Computed values

Q: What does EAM (force field) give for WTa$_6$ (space group C2/m, no. 12) (+4.5% biaxial (010) strain at constant perpendicular cell length)?
A: The energy relative to the unstrained cell is 93.52 meV/atom and the mean in-plane stress, positive in tension is 17.25 GPa.

Q: What does rev-vdW-DF2 give for GaTlSeTe (space group P$\bar{6}$m2, no. 187) (-1.5% (0001) biaxial strain)?
A: The energy relative to the unstrained cell is 1.552 meV/atom and the mean in-plane stress, positive in tension is -0.330 GPa.

Q: What does GGA-PBEsol give for AlAgRhTi (space group I$\bar{4}$m2, no. 119)?
A: The lowest optical phonon at the zone centre (negative if imaginary) is 119.4 cm⁻¹.

Q: What does r2SCAN-L give for Nb2PtPd3 (space group Pmm2)?
A: The density of states within about 0.2 eV of the Fermi level is 0.624 states/eV per atom.

Task: estimate the OFR2 result for Mn$_2$O$_3$ (space group Ia$\bar{3}$, no. 206).
Answer: largest spin moment on one atom 3.783 μB
In experiments on Mn2O3 (Pbca), the ordered moment is 3.3 μB (for Mn, 2 K, neutron powder diffraction).

Task: estimate the GGA-PBEsol result for MnFe$_5$GeGa (space group Amm2, no. 38) (under uniaxial strain of +1% in the [010] direction).
Answer: lattice constant a 4.087 Å, lattice constant b 5.131 Å, lattice constant c 8.754 Å, density 8.621 g/cm³, mean distance to the nearest neighbour 2.458 Å and shortest distance from Fe to its first shell of neighbours 2.427 Å

Task: estimate the r²SCAN result for PdPt$_4$MgSb (space group P4/mmm, no. 123) (-0.75% (001) biaxial strain).
Answer: lattice constant a 3.933 Å, lattice constant c 7.611 Å, density 14.57 g/cm³, mean distance to the nearest neighbour 2.709 Å, shortest distance from Sb to its first shell of neighbours 2.680 Å and longest distance from Sb to its first shell of neighbours 2.680 Å

Task: estimate the SevenNet-0 (machine-learned potential) result for AlIn$_6$PSb$_6$ (space group Imm2, no. 44).
Answer: energy of formation -0.12 eV per atom